tetragonal BaTiO$_3$, -1.5% biaxial strain in the (100) plane
functional: HSEsol
computed band gap: 3.26 eV
experiment: unstrained BaTiO3 (P4mm): band gap = 3.25 eV

rhombohedral BAlAsSb in R3m, #160
functional: PBEsol
density: 4.726 g/cm³
mean distance to the nearest neighbour: 2.230 Å
lattice constant a: 3.844 Å
lattice constant c: 19.31 Å
mean distance from the B site to its 4 nearest neighbours: 2.277 Å

cubic Cs$_2$SeBr$_6$ in Fm$\bar{3}$m, #225
functional: PBEsol
energy of formation: -1.14 eV per atom

ordered WSe$_{1.5}$Te$_{0.5}$, two-dimensional crystal, +2% biaxial strain in its plane
functional: Stillinger-Weber (force field)
energy relative to the unstrained cell: 10.92 meV/atom
mean in-plane stress, positive in tension: 2.592 N/m

tetragonal ordered In$_{0.5}$Ga$_{0.5}$N in I$\bar{4}$2d, #122
functional: HSE03
computed smallest direct gap: 1.162 eV
experiment: In0.5Ga0.5N (alloy, wurtzite, P63mc): band gap = 1.75 eV (film, 295 K, optical absorption)

rhombohedral Ti$_3$Nb$_2$CN$_4$ in R3m, #160, -2% uniaxial strain along [0001]
functional: PBEsol
computed band gap: 0.00 eV

In2AsSb in P-4m2
functional: LDA (VWN)
density of states within about 0.2 eV of the Fermi level: 0.433 states/eV per atom

hexagonal ordered In$_{0.5}$Ga$_{0.5}$S in P6$_3$mc, #186
functional: PBE+D3
remark: without LO-TO splitting
top optical phonon: 318 cm⁻¹

tetragonal GeP$_2$Te$_4$ in I$\bar{4}$m2, #119, at 3 GPa
functional: PBEsol
lattice constant a: 5.533 Å
lattice constant c: 11.07 Å
density: 6.322 g/cm³
mean distance to the nearest neighbour: 2.740 Å
mean distance from the P site to its 6 nearest neighbours: 2.756 Å

tetragonal KLi$_2$BN$_2$ in I4/mmm, #139
functional: PET-MAD-S 1.6 (machine-learned potential)
remark: without LO-TO splitting
top optical phonon: 1708 cm⁻¹

orthorhombic ordered Ta$_{0.5}$Nb$_{0.5}$N in Amm2, #38, Amm2 order with 42% unlike pairs
functional: PBEsol
energy of formation: -1.37 eV per atom

CuPt-ordered GaP$_{0.5}$As$_{0.5}$
functional: PET-OMat-S+D3(BJ) (machine-learned potential)
lowest optical phonon at the zone centre (negative if imaginary): 62.46 cm⁻¹

tetragonal CsRbMnHgF$_6$ in I$\bar{4}$m2, #119
functional: r²SCAN
computed band gap: 1.03 eV

trigonal Ti$_2$CN in P3m1, #156, +2.4% uniaxial strain along [0001]
functional: LDA
density of states within about 0.4 eV of the Fermi level: 0.321 states/eV per atom

trigonal Mg$_3$Bi$_2$
functional: PBE
energy of formation: -0.20 eV per atom
experiment: formation enthalpy = -126.8 kJ/mol

Hf2CN in P4/mmm, -0.8% biaxial strain in the (001) plane
functional: PET-MAD-S 1.6 (machine-learned potential)
lowest optical phonon at the zone centre (negative if imaginary): 137.9 cm⁻¹